{"compound": "Mg2Zn3Al2", "system": "(010) film, thickness t ≈ 10 Å (ordered-cell indices), Ag substitution at the outermost Mg sites", "method": "BEEF-vdW", "calculated band gap [eV]": 0.0}
{"compound": "epsilon-InSe", "space_group": "P-6m2", "method": "HSE06@PBE", "calculated band gap [eV]": 1.0, "experiment": "band gap 1.31 eV (4 K, near-band-edge photoluminescence peak)"}
{"compound": "Mg4Rh2Ag3", "space_group": "P-3m1", "system": "(0001) surface, 8.4 Å film", "method": "HSE06 hybrid DFT", "calculated band gap [eV]": 0.0}
{"compound": "Rb2CdSnCl6", "space_group": "R-3", "method": "DFT (PBEsol)", "calculated band gap [eV]": 1.9}
{"compound": "LaGe", "space_group": "Cmcm", "system": "(100) facet, 9.1 Å thick film", "method": "HSE06 hybrid DFT", "calculated band gap [eV]": 0.0, "experiment": "bulk LaGe (Pnma): band gap 0 eV (a metal, no gap)"}
{"compound": "NaAuO2", "space_group": "Cmcm", "system": "(100) facet, 5.4 Å thick film", "method": "HSE06 hybrid DFT", "calculated band gap [eV]": 2.2}
{"compound": "Sb2TeSe4", "space_group": "C2/m", "method": "B1WC", "calculated band gap [eV]": 1.0}
{"compound": "Ge", "space_group": "P42/mnm", "method": "DFT (PBEsol)", "calculated band gap [eV]": 0.8}
{"compound": "CrNbCN", "space_group": "R3m", "system": "(11-20) facet, 9.2 Å thick film", "method": "HSE06 hybrid DFT", "calculated band gap [eV]": 0.0}
{"compound": "Hf2ZrTiSe8", "space_group": "P2/m", "system": "sheet, 1L", "method": "HISS+SOC", "calculated band gap [eV]": 1.0}
{"compound": "TiRhGe", "system": "(11-20) film, thickness t ≈ 9 Å (ordered-cell indices), Co substitution at the outermost Rh sites", "method": "r2SCAN meta-GGA", "calculated band gap [eV]": 0.0}
{"compound": "V6Mo2Mn", "space_group": "C2/m", "system": "(001) facet, 6.3 Å thick film", "method": "r2SCAN meta-GGA", "calculated band gap [eV]": 0.0}